wurtzite InAs [#186]
functional: WC
bulk modulus B_0: 55 GPa
observed: InAs (cubic, F-43m): bulk modulus 58 GPa

4H-SiC [#186], -1% biaxial strain in the (0001) plane
functional: PBEsol
unit-cell edge length a: 3.049 Å
unit cell dimension c: 10.10 Å
calculated density: 3.275 g cm⁻³
avg. NN distance r_NN: 1.872 Å
minimum first-shell distance around Si: 1.871 Å
maximum first-shell bond length around silicon: 1.893 Å
observed: unstrained SiC (4H, P63mc): a = 3.081, c = 10.085 Å, density 3.211 g/cm³

Pt₆ZnSn [#123]
functional: PBE
minimum optical phonon frequency ω_min at the Γ point (imaginary modes negative): 49.60 cm-1

WZ InP, -0.8% uniaxial strain along [1-100]
functional: PBEsol
unit-cell edge length a: 4.128 Å
unit cell dimension c: 6.818 Å
calculated density: 4.785 g cm⁻³
avg. NN distance r_NN: 2.537 Å
minimum first-shell distance around P: 2.537 Å
maximum first-shell bond length around phosphorus: 2.550 Å
observed: InP (P63mc): a = 4.142, c = 6.801 Å (nanostructure, X-ray diffraction); unstrained InP (cubic, F-43m): density 4.79 g/cm³

CoRh [#63]
functional: PET-OMat-S (machine-learned potential)
remark: not the ground state
mean atomic volume: 12.7 Å³ per atom

SrLaCuO₄ [#107], +3% biaxial strain in the (001) plane
functional: PBEsol
mean atomic volume: 13.3 Å³ per atom

SrPbZrTiO6 [F-43m]
functional: PBE
calculated density: 6.550 g cm⁻³
avg. NN distance r_NN: 2.166 Å
unit-cell edge length a: 8.130 Å
mean distance between the lead site and the 12 closest atoms: 2.875 Å

ordered In₀.₅Ga₀.₅AlO₃ [#8], -1% biaxial strain in the (001) plane
functional: LDA
maximum first-shell bond length around oxygen: 2.082 Å
lattice strain perpendicular to the (001) planes: 0.944 %

Hg₂CdTe₃ [#5], +1.2% biaxial strain in the (001) plane
functional: PBE
maximum first-shell bond length around mercury: 2.731 Å
lattice strain perpendicular to the (001) planes: -0.678 %

Au₂SiCO [#38]
functional: PBEsol
remark: doubtful
D(E) averaged from about 0.2 eV below to about 0.2 eV above E_F: 0.263 states/eV per atom

TiReGe [P-62m], +1% uniaxial strain along [11-20]
functional: PBE
remark: doubtful: the k-mesh, or the interpolation on it, may be too coarse
D(E) averaged from about 0.2 eV below to about 0.2 eV above E_F: 0.237 states/eV per atom

NbCoB [#189]
functional: LDA
remark: doubtful
maximum local spin moment: 0.011 Bohr magnetons